{"formula": "BaCaHf2O6", "sg": "Pm", "xc": "DFT (PBEsol)", "ρ [g/cc]": 7.431, "average nearest-neighbor distance ⟨dNN⟩ [Å]": 2.145, "cell parameter a [Å]": 4.163, "unit cell dimension b [Å]": 5.818, "c [Å]": 5.816, "lattice parameter β (conventional cell) [°]": 90.62}
{"formula": "K2LiVS4", "sg": "Fddd", "xc": "DFT (r2SCAN)", "ρ [g/cc]": 2.119, "average nearest-neighbor distance ⟨dNN⟩ [Å]": 2.467, "cell parameter a [Å]": 5.797, "unit cell dimension b [Å]": 12.81, "c [Å]": 22.32, "average distance from the K site to its 8 nearest neighbors [Å]": 3.436}
{"formula": "CaHf2O6Sr", "sg": "#99", "xc": "DFT (r2SCAN)", "ρ [g/cc]": 7.009, "average nearest-neighbor distance ⟨dNN⟩ [Å]": 2.136, "cell parameter a [Å]": 4.075, "c [Å]": 8.284, "average distance from the Hf site to its 6 nearest neighbors [Å]": 2.055}
{"formula": "Cd2MgO3", "sg": "#156", "xc": "DFT (PBEsol)", "ρ [g/cc]": 5.617, "average nearest-neighbor distance ⟨dNN⟩ [Å]": 2.078, "cell parameter a [Å]": 3.431, "c [Å]": 8.617, "average distance from the Cd site to its 4 nearest neighbors [Å]": 2.169}
{"formula": "cubic spinel trimanganese tetraoxide", "xc": "DFT (PBEsol)", "ρ [g/cc]": 5.180, "average nearest-neighbor distance ⟨dNN⟩ [Å]": 1.987, "cell parameter a [Å]": 8.372, "avg. 1NN shell distance (Mn site) [Å]": 1.995, "observed": "a = 8.7 Å (γ, cubic); Mn3O4 (hausmannite, I41/amd): density 4.8 g/cm³ (artificial oxide, specific gravity)"}
{"formula": "O8SnTi2Zr", "sg": "#25", "xc": "DFT (PBEsol)", "ρ [g/cc]": 5.721, "average nearest-neighbor distance ⟨dNN⟩ [Å]": 1.971, "cell parameter a [Å]": 3.452, "unit cell dimension b [Å]": 3.489, "c [Å]": 10.45, "average distance from the Sn site to its 4 nearest neighbors [Å]": 2.010}
{"formula": "Ge4Ir2PdRu", "sg": "#6", "xc": "DFT (PBEsol)", "ρ [g/cc]": 12.04, "average nearest-neighbor distance ⟨dNN⟩ [Å]": 2.474, "cell parameter a [Å]": 5.704, "unit cell dimension b [Å]": 3.311, "c [Å]": 6.446, "lattice parameter β (conventional cell) [°]": 90.33}
{"formula": "rock-salt magnesium selenide", "xc": "DFT (r2SCAN)", "ρ [g/cc]": 4.205, "average nearest-neighbor distance ⟨dNN⟩ [Å]": 2.732, "cell parameter a [Å]": 5.464, "average distance from the Se site to its 6 nearest neighbors [Å]": 2.732, "observed": "density 4.21 g/cm³ (rock salt), a = 5.452 Å (rock-salt)"}
{"formula": "Se3Sr2Te3Zr2", "sg": "#38", "xc": "DFT (PBEsol)", "ρ [g/cc]": 5.468, "average nearest-neighbor distance ⟨dNN⟩ [Å]": 2.851, "cell parameter a [Å]": 6.391, "unit cell dimension b [Å]": 7.032, "c [Å]": 13.21, "average distance from the Sr site to its 12 nearest neighbors [Å]": 3.721}
{"formula": "GeSi", "sg": "#119", "xc": "DFT (r2SCAN)", "ρ [g/cc]": 4.950, "average nearest-neighbor distance ⟨dNN⟩ [Å]": 2.565, "cell parameter a [Å]": 4.940, "c [Å]": 2.769, "average distance from the Ge site to its 6 nearest neighbors [Å]": 2.633}
{"formula": "SeZr", "sg": "#194", "xc": "DFT (r2SCAN)", "ρ [g/cc]": 7.070, "average nearest-neighbor distance ⟨dNN⟩ [Å]": 2.754, "cell parameter a [Å]": 3.528, "c [Å]": 7.418, "average distance from the Se site to its 6 nearest neighbors [Å]": 2.754}
{"formula": "Fe6Ge6Ti", "sg": "#191", "xc": "DFT (PBE)", "ρ [g/cc]": 7.712, "average nearest-neighbor distance ⟨dNN⟩ [Å]": 2.517, "cell parameter a [Å]": 5.024, "c [Å]": 8.066, "average distance from the Ti site to its 20 nearest neighbors [Å]": 3.070, "observed": "a = 5.012, c = 7.991 Å (300 K, powder neutron diffraction)"}
{"formula": "AsF4Li", "sg": "#12", "xc": "PBE+D3(BJ)", "ρ [g/cc]": 3.327, "average nearest-neighbor distance ⟨dNN⟩ [Å]": 2.058, "cell parameter a [Å]": 8.880, "unit cell dimension b [Å]": 3.292, "c [Å]": 5.522, "lattice parameter β (conventional cell) [°]": 102.6}
{"formula": "CsCl-type ruthenium monosilicide", "case": "biaxially strained by +1% in the (001) plane", "xc": "DFT (PBE)", "ρ [g/cc]": 8.356, "average nearest-neighbor distance ⟨dNN⟩ [Å]": 2.555, "shortest Si nearest-neighbour distance [Å]": 2.555, "longest Si bond length in the first coordination shell [Å]": 2.555, "strain perpendicular to the (001) plane [%]": -0.525, "observed": "unstrained RuSi (β, B2, Pm-3m): density 8.5 g/cm³"}
{"formula": "pyrochlore cadmium pyrotantalate", "case": "biaxially strained by -3% in the (001) plane", "xc": "DFT (PBEsol)", "ρ [g/cc]": 8.569, "average nearest-neighbor distance ⟨dNN⟩ [Å]": 2.025, "shortest O nearest-neighbour distance [Å]": 1.935, "longest O bond length in the first coordination shell [Å]": 2.225, "strain perpendicular to the (001) plane [%]": 2.531}
{"formula": "GaMnNi2", "sg": "#225", "xc": "DFT (PBEsol)", "ρ [g/cc]": 8.623, "average nearest-neighbor distance ⟨dNN⟩ [Å]": 2.474, "cell parameter a [Å]": 5.713, "average distance from the Ni site to its 8 nearest neighbors [Å]": 2.474, "observed": "density 8.13 g/cm³ (single crystal), a = 5.81 Å (austenite)"}
{"formula": "trigonal selenium", "xc": "DFT (PBEsol)", "ρ [g/cc]": 5.488, "average nearest-neighbor distance ⟨dNN⟩ [Å]": 2.443, "cell parameter a [Å]": 4.018, "c [Å]": 5.127, "average distance from the Se site to its 2 nearest neighbors [Å]": 2.443, "observed": "density 4.82 g/cm³ (298 K), a = 4.36, c = 4.95 Å (298 K, crystalline)"}
{"formula": "O4PbTiZn", "sg": "#107", "xc": "rev-vdW-DF2", "ρ [g/cc]": 6.782, "average nearest-neighbor distance ⟨dNN⟩ [Å]": 2.089, "cell parameter a [Å]": 3.673, "c [Å]": 13.95, "average distance from the Zn site to its 4 nearest neighbors [Å]": 1.944}
{"formula": "AlAuZn", "sg": "#216", "xc": "DFT (PBEsol)", "ρ [g/cc]": 8.936, "average nearest-neighbor distance ⟨dNN⟩ [Å]": 2.594, "cell parameter a [Å]": 5.991, "average distance from the Au site to its 8 nearest neighbors [Å]": 2.594}
{"formula": "Ag2Mn3VO8", "sg": "R-3m", "xc": "DFT (PBEsol)", "ρ [g/cc]": 6.060, "average nearest-neighbor distance ⟨dNN⟩ [Å]": 1.977, "cell parameter a [Å]": 5.951, "c [Å]": 14.99, "average distance from the Ag site to its 4 nearest neighbors [Å]": 2.154}
{"formula": "BaO6Pb2Sr", "sg": "#123", "xc": "DFT (r2SCAN)", "ρ [g/cc]": 7.858, "average nearest-neighbor distance ⟨dNN⟩ [Å]": 2.302, "cell parameter a [Å]": 4.268, "c [Å]": 8.533, "average distance from the Pb site to its 6 nearest neighbors [Å]": 2.134}
{"formula": "bismuth ferrite", "sg": "#161", "case": "alternating spin-up and spin-down (0001) planes", "xc": "DFT (PBEsol)", "ρ [g/cc]": 8.521, "average nearest-neighbor distance ⟨dNN⟩ [Å]": 2.019, "observed": "BiFeO3 (R3c): density 8.39 g/cm³ (polycrystal, X-ray)"}
{"formula": "Mo2Ni", "sg": "Fm-3m", "xc": "DFT (PBE)", "ρ [g/cc]": 8.740, "average nearest-neighbor distance ⟨dNN⟩ [Å]": 2.491, "cell parameter a [Å]": 5.753, "average distance from the Ni site to its 8 nearest neighbors [Å]": 2.491}
{"formula": "CaS6SrW2", "sg": "#123", "xc": "DFT (PBEsol)", "ρ [g/cc]": 5.523, "average nearest-neighbor distance ⟨dNN⟩ [Å]": 2.517, "cell parameter a [Å]": 4.698, "c [Å]": 9.367, "average distance from the S site to its 2 nearest neighbors [Å]": 2.352}
{"formula": "γ-germanium nitride", "xc": "DFT-LDA", "ρ [g/cc]": 6.638, "average nearest-neighbor distance ⟨dNN⟩ [Å]": 1.914, "cell parameter a [Å]": 8.184, "minimum distance from Ge to any other atom [Å]": 1.888, "observed": "density 6.57 g/cm³ (γ, spinel), a = 8.213 Å (γ, spinel)"}
{"formula": "L12 GaPt3", "case": "under uniaxial strain of +3% in the [001] direction", "xc": "DFT (PBE)", "ρ [g/cc]": 17.62, "average nearest-neighbor distance ⟨dNN⟩ [Å]": 2.758, "shortest Ga nearest-neighbour distance [Å]": 2.758, "longest Ga bond length in the first coordination shell [Å]": 2.814, "mean strain normal to the load axis [%]": -0.984}
{"formula": "MgZnTe2", "sg": "P3m1", "xc": "DFT (PBE)", "ρ [g/cc]": 4.482, "average nearest-neighbor distance ⟨dNN⟩ [Å]": 2.719, "cell parameter a [Å]": 4.476, "c [Å]": 22.09, "average distance from the Mg site to its 4 nearest neighbors [Å]": 2.788}
{"formula": "carbon dioxide", "sg": "#227", "xc": "DFT (PBEsol)", "ρ [g/cc]": 2.321, "average nearest-neighbor distance ⟨dNN⟩ [Å]": 1.367, "cell parameter a [Å]": 6.316, "average distance from the C site to its 4 nearest neighbors [Å]": 1.367, "observed": "CO2 (solid, Pa-3): density 1.562 g/cm³ (194.65 K, dry ice)"}
{"formula": "boron antimonide", "sg": "#216", "xc": "DFT (PBE)", "ρ [g/cc]": 6.002, "average nearest-neighbor distance ⟨dNN⟩ [Å]": 2.284, "cell parameter a [Å]": 5.274, "average distance from the Sb site to its 4 nearest neighbors [Å]": 2.284}
{"formula": "AlIn2Sb3", "sg": "#156", "xc": "DFT (PBE)", "ρ [g/cc]": 5.034, "average nearest-neighbor distance ⟨dNN⟩ [Å]": 2.776, "cell parameter a [Å]": 4.588, "c [Å]": 11.25, "average distance from the Sb site to its 4 nearest neighbors [Å]": 2.812}
{"formula": "rock-salt germanium monosulfide", "sg": "#225", "xc": "DFT (PBEsol)", "ρ [g/cc]": 4.572, "average nearest-neighbor distance ⟨dNN⟩ [Å]": 2.669, "cell parameter a [Å]": 5.338, "average distance from the S site to its 6 nearest neighbors [Å]": 2.669, "observed": "GeS (amorphous): density 3.31 g/cm³ (freshly precipitated powder)"}
{"formula": "Be3CdO4", "sg": "#6", "xc": "DFT (PBEsol)", "ρ [g/cc]": 4.459, "average nearest-neighbor distance ⟨dNN⟩ [Å]": 1.660, "cell parameter a [Å]": 4.562, "unit cell dimension b [Å]": 2.819, "c [Å]": 5.893, "lattice parameter β (conventional cell) [°]": 91.06}